SnGeO4 (#65), at 2.5 GPa; SevenNet-l3i5 (machine-learned potential); lowest optical-branch frequency at the BZ center (negative for an imaginary mode) 113.8 cm^-1
InGaAl2Sb4 (#156), -1% biaxial strain in the (0001) plane; HSE06; calculated VBM–CBM gap 0.6 eV
Ca4PdO6 (#167); PBE; electron band mass 1.73 m₀
RbCaBr2I (#51); HSE06@PBE; calculated VBM–CBM gap 4.4 eV
Sn4S5Se3 (R3m), -1.5% uniaxial strain along [1-100]; PBEsol; hole effective mass (harmonic mean over directions) 0.622 m₀; strain energy 1.208 meV atom⁻¹; tension-positive uniaxial stress -1.022 GPa
NbTiN2 (#160); PBE; calculated VBM–CBM gap 0.0 eV
AgNa2N (#123); PBEsol; bulk modulus B 37 GPa
BaPbRu2O6 (#121); r2SCAN (remark: doubtful: it includes the strain energy of another functional's geometry); E_f -1.6 eV atom⁻¹
GaScN2 (#156); GW (G₀W₀@PBE); calculated VBM–CBM gap 3.0 eV
NaAgCl2 (P4/mmm); MACE-MPA-0+D3(BJ) (machine-learned potential) (remark: without LO-TO splitting); highest-frequency Γ mode without LO–TO splitting 194 cm^-1
AlBNP (#187), +1.5% biaxial strain in the (0001) plane, other dimensions held; SCAN; calculated minimum direct band gap 1.079 eV
BaSr2Ti3O9 (P-3m1); SevenNet-l3i5 (machine-learned potential); bulk modulus B 164 GPa
SrNi2Ge2 (#139), at 3 GPa; SevenNet-0 (machine-learned potential); cell volume per atom 17 A^3/atom
beta-bismuth ferrite (#62); MACE-MPA-0 (machine-learned potential); cell volume per atom 13 A^3/atom [experimental value: BiFeO3 (R3c): volume 12.48 Å³/atom (diffraction)]
Al4PAs2Sb (#8); GFN1-xTB (tight binding); lowest optical-branch frequency at the BZ center (negative for an imaginary mode) -25.76 cm^-1
lanthanum yttrium oxide (LaYO3) (#156), +3% uniaxial strain along [11-20], other dimensions held; PET-OMAD-S+D3(BJ) (machine-learned potential); strain energy 8.103 meV atom⁻¹; tension-positive uniaxial stress 6.695 GPa